DFT results

compound & symmetry & method & result & expt. \\
\hline
RbCH₄(HF₂) & Cmc2₁ & r²SCAN+D3 & D_calc 2.37 g/cm³; energy relative to competing phases 18 meV/atom & - \\
Al3SbTe3 & Cm & r²SCAN+rVV10 & D_calc 4.35 g/cm³; energy relative to competing phases 125 meV/atom; cohesive energy (E_coh) 3.40 eV per atom & - \\
As2 Ni4 Zr1 & P4₂/mnm & r2SCAN meta-GGA & D_calc 8.58 g/cm³; energy relative to competing phases -14 meV/atom; cohesive energy (E_coh) 4.86 eV per atom; Fermi-level density of states 0.74 per eV per atom & - \\
Pd3 Sb1 & Fm3̄m & r2SCAN meta-GGA & net magnetic moment μ 0.00 μB per atom & - \\
Fe4 O5 & I4/m & r²SCAN+U & formation energy -1.50 eV per atom & - \\
CuS2 & R-3m & a learned potential, on a structure that the potential relaxed and DFT didn't & V_MLIP (MLIP-relaxed geometry, not DFT-relaxed) 17.02 Å³/atom; formation energy from a machine-learning potential on its own relaxed structure without DFT relaxation -0.117 eV per atom; MLIP energy above competing phases (MLIP-relaxed structure, no DFT relaxation) 55 meV/atom & CuS2 (P21): volume 15.46 Å³/atom (293 K, diffraction) \\
Fe1 Ga1 H2 O4 & Fdd2 & r²SCAN+U & maximum local magnetic moment 3.95 μ_B; magnetization 0.00 T; energy gain of the FM state over the most stable alternative spin configuration -122 meV per magnetic atom & - \\
I2 Pb7 Te6 & P1 & DFT (PBEsol) & calculated VBM–CBM gap 0.85 eV & - \\
AgPS & I-4 & r²SCANh & formation energy -0.16 eV per atom & - \\
Fe1 Li1 Mn1 O4 & Cc & r²SCAN+U & net magnetic moment μ 0.29 μB per atom & - \\
C1 Fe1 V1 & P4/nmm & r2SCAN meta-GGA & formation energy -0.33 eV per atom & - \\
CsKSn2Bi2 & P3m1 & HSE06 hybrid DFT & calculated lowest direct bandgap 0.30 eV; D_calc 5.53 g/cm³; energy relative to competing phases 6 meV/atom & - \\
Ba1 Mo2 O6 Sr1 & P4/mmm & r2SCAN meta-GGA & G 87 GPa; E 225 GPa & - \\
Li5 Mn4 Sb4 & P4mm & r2SCAN meta-GGA & D_calc 4.57 g/cm³; cohesive energy (E_coh) 2.84 eV per atom; Fermi-level density of states 0.34 per eV per atom & - \\
w-BN & P63mc & r2SCAN meta-GGA & calculated lowest direct bandgap 8.99 eV & BN (hexagonal (layered), P63/mmc): smallest direct gap 6.42 eV (film, 300 K, photocurrent excitation spectroscopy) \\
InAl4As5 & I-4 & r²SCAN+rVV10 & net magnetic moment μ 0.00 μB per atom & - \\